Bi2PbSnO6 (Pmm2, No. 25) was studied in SevenNet-l3i5 (machine-learned potential), where its cell volume per atom equals 17.4 Å^3/atom.
Within r2SCAN+rVV10, B2 MgAu (Pm-3m) is found to have a cell volume per atom of 17.3 Å^3/atom. As measured, it has a volume of 17.48 Å³/atom (diffraction).
Within PBE, V2MnCoBi2 (R3m, No. 160) is found to have a cell volume per atom of 17.7 Å^3/atom.
Within Stillinger-Weber (force field), Zn8S5Se3 (P3m1, No. 156) (+1% [1-100] uniaxial strain) is found to have a cell volume per atom of 21.0 Å^3/atom.
Within PBE+D3(BJ), B4N3P (Pmm2, No. 25) is found to have a cell volume per atom of 10.4 Å^3/atom.
Within r2SCAN, Ti4FeS8 (C2/m) (at 10 GPa) is found to have a cell volume per atom of 15.4 Å^3/atom. Measurements on Ti4FeS8 (C2/m) at ambient pressure find a volume of 17.82 Å³/atom (diffraction).
Within PET-OMAD-S (machine-learned potential), MoAg (Cmmm, No. 65) (-1% [001] uniaxial strain) is found to have a cell volume per atom of 15.7 Å^3/atom.
KLaTi2O6 (I-42m, No. 121) (+2% [001] uniaxial strain) was studied in PBEsol, where its cell volume per atom equals 11.8 Å^3/atom.
Within PET-MAD-S 1.6 (machine-learned potential), Pb5SSeTe3 (I4mm, No. 107) (-0.8% [001] uniaxial strain) is found to have a cell volume per atom of 32.2 Å^3/atom.
CoI2 (P-3m1) was studied in LDA, where its cell volume per atom equals 23.9 Å^3/atom.
Within PBEsol, Mg2ScTa (Pmm2, No. 25) (+0.8% isotropic strain within the (001) plane) is found to have a cell volume per atom of 20.3 Å^3/atom.
W2Ta2Ge3Si5 (Pm) was studied in SCAN, where its cell volume per atom equals 14.4 Å^3/atom.
Within PET-MAD-S 1.6 (machine-learned potential), HfIr2NiSi4 (Pm, No. 6) (-0.8% isotropic strain within the (010) plane) is found to have a cell volume per atom of 14.4 Å^3/atom.
LaAgLi (P-6m2) was studied in PET-OMat-S (machine-learned potential), where its cell volume per atom equals 24.8 Å^3/atom.
Within MEAM (force field), MnFeNi (Cm, No. 8) (+1.5% [010] uniaxial strain) is found to have a cell volume per atom of 11.8 Å^3/atom.
Within PBEsol, InGa2AlSe6 (R3, No. 146) (+1.6% isotropic strain within the (0001) plane) is found to have a cell volume per atom of 22.5 Å^3/atom.
Within PET-OMat-S (machine-learned potential), W2MoO9 (Cmmm, No. 65) (-4.5% isotropic strain within the (010) plane) is found to have a cell volume per atom of 14.3 Å^3/atom.
Within r2SCAN, Pb3S2Se (I4/mmm, No. 139) (+1.5% [001] uniaxial strain) is found to have a cell volume per atom of 27.9 Å^3/atom.
Within PBE+D4, Cs (Fm-3m) is found to have a cell volume per atom of 119.3 Å^3/atom. Measurements on Cs (Im-3m) find a volume of 110.45 Å³/atom (5 K, diffraction).
rock-salt MgSe (Fm-3m, No. 225) (+0.75% [110] uniaxial strain) was studied in PBE, where its cell volume per atom equals 21.0 Å^3/atom.
Within PBEsol, scheelite SrWO4 (I4_1/a, No. 88) (under 5 GPa) is found to have a cell volume per atom of 13.6 Å^3/atom.
CaMgPt6O8 (Pm-3) (+3% biaxial strain in the (110) plane) was studied in PBE, where its cell volume per atom equals 12.6 Å^3/atom.
Within GFN1-xTB (tight binding), zinc-blende GaAs (F-43m) (-1.5% biaxial strain in the (001) plane) is found to have a cell volume per atom of 23.7 Å^3/atom. In experiments on unstrained GaAs (F-43m), the volume is 22.59 Å³/atom (diffraction).
Within r2SCAN, Ti2MoPtSi4 (Pm, No. 6) (under 4 GPa) is found to have a cell volume per atom of 14.5 Å^3/atom.